{"compound": "SnSe2", "space_group": "#4", "experiment": "SnSe2 (P-3m1): volume = 25.64 Å³/atom (diffraction)", "method": "WC", "volume [Å³ per atom]": 30.9}
{"compound": "T′-La2CuO4", "experiment": "La2CuO4 (Cmce): volume = 13.58 Å³/atom (diffraction)", "method": "r2SCAN+rVV10", "volume [Å³ per atom]": 14.2}
{"compound": "BaO2", "space_group": "#71", "experiment": "BaO2 (I4/mmm): volume = 16.33 Å³/atom (diffraction)", "method": "HISS", "volume [Å³ per atom]": 18.1}
{"compound": "SrCaAl2Si2O8F2", "space_group": "#5", "method": "SevenNet-0+D3(BJ) (machine-learned potential)", "volume [Å³ per atom]": 11.2}